Calculations on Fe2RuNi (R-3m) (on the lattice of Fe2CoNi) with vdW-DF-cx yield a density of states within about 0.2 eV of the Fermi energy of 1.381 states/eV per atom, a Fermi velocity averaged over the Fermi surface of 2.881 10⁵ m/s, a degree of spin polarisation around EF of 4.50 % and a largest on-site spin moment of 1.500 μ_B. With r²SCAN, we obtain for Te (Pm-3m) a mean atomic volume of 32 Å³/atom. Experiment gives Te (P3121) a volume of 33.94 Å³/atom (diffraction). With r²SCAN+SOC, we obtain for CsCl-type BePd a density of states within about 0.2 eV of the Fermi energy of 0.398 states/eV per atom and a Fermi velocity averaged over the Fermi surface of 6.220 10⁵ m/s. With DFT-LDA, we obtain for SnW₃S₅Se₃ (P3m1, #156) (uniaxially strained by -1.5% along [112̄0]) a density of states within about 0.4 eV of the Fermi energy of 0.174 states/eV per atom. Calculations on Mg₃SSeTe (Imm2, #44) with DFT-LDA (remark: doubtful) yield an orientationally averaged effective hole mass (harmonic average) of 0.706 m_e. With DFT-LDA, we obtain for SnGe4S2Se3 (R3m) (+2% biaxial strain in the (10-10) plane, other dimensions held) a total energy per atom referenced to zero strain of 5.967 meV per atom and a mean in-plane stress (negative in compression) of 2.262 GPa. Calculations on ScBN₂ (P6̄m2, #187) (lattice fixed to that of AlBN₂) with DFT-LDA yield a density of states within about 0.2 eV of the Fermi energy of 0.280 states/eV per atom and a Fermi velocity averaged over the Fermi surface of 2.911 10⁵ m/s. Calculations on Ti₃LaBa₂O₈ (P4/mmm, #123) with GGA-PBE yield a mean atomic volume of 14 Å³/atom. With GGA-PBE, we obtain for ordered Zr₀.₇₅Ti₀.₂₅S₂ (I4̄2m, #121) (remark: doubtful: it includes the strain energy of another functional's geometry) a formation energy per atom of -1.3 eV per atom. Calculations on Mn₂CaPAs (P3m1, #156) (P = 4 GPa) with DFT-LDA yield a calculated energy gap of 0.0 eV. Calculations on TaLi₂AsO₆ (R3̄, #148) with GGA-PBEsol yield an orientationally averaged effective hole mass (harmonic average) of 2.518 m_e, a Hill shear modulus of 115.6 GPa, an aggregate Young's modulus Y (VRH) of 283.4 GPa, a C11 of 311.2 GPa and a C12 of 57.54 GPa. Calculations on SnVSe₄ (P3m1, #156) (P = 1.5 GPa) with DFT-LDA yield a magnetization M of 0.2 μB/atom. With PET-OMat-S (machine-learned potential), we obtain for TiIn₂CrO₆ (P6̄m2, #187) a bulk modulus K of 160 GPa. With MACE-MPA-0 (machine-learned potential), we obtain for SrAu2Se4 (I41/a) a mean atomic volume of 27 Å³/atom. With r²SCAN, we obtain for SbTaAs₂Cl₂ (P3m1, #156) a density of states within about 0.2 eV of the Fermi energy of 0.745 states/eV per atom. With r²SCAN, we obtain for NiVP (F4̄3m, #216) a density of states within about 0.2 eV of the Fermi energy of 0.649 states/eV per atom, a Fermi velocity averaged over the Fermi surface of 1.585 10⁵ m/s, a degree of spin polarisation around EF of 88.81 % and a largest on-site spin moment of 1.835 μ_B. With GGA-PBEsol, we obtain for Zr₂HfSiO₈ (C2/m, #12) (remark: without LO-TO splitting) a highest optical phonon frequency at Γ of 809 1/cm. With GGA-PBEsol, we obtain for FeNa₄O₃ (Cc, #9) (uniaxially strained by +2% along [001]) a magnetization M of 0.5 μB/atom. Calculations on MoW₂S₉ (Cmmm, #65) with PET-OMAD-S (machine-learned potential) yield a lowest optical phonon frequency at Γ (imaginary shown as negative) of -125.6 1/cm. Calculations on high quartz (silica) (+2.4% isotropic strain within the (0001) plane) with GGA-PBE yield a mean atomic volume of 14 Å³/atom. Experimentally, unstrained SiO2 (P6222) has a volume of 13.23 Å³/atom (diffraction). Calculations on L12 Ni₃Ge (P = 4 GPa) with AM05 (remark: without LO-TO splitting) yield a highest optical phonon frequency at Γ of 344 1/cm. Calculations on a sheet of ZnGeCl6 with DFT-LDA yield an ionization potential of 7.8 eV. Calculations on Ga₁₃Mn₄Ca₇ (Pm, #6) with GGA-PBE yield a magnetization M of 0.3 μB/atom. Calculations on ReMoW₂S₈ (P6̄m2, #187) with PET-OMat-S (machine-learned potential) (remark: doubtful: it includes the strain energy of another functional's geometry) yield a formation energy per atom of -0.7 eV per atom.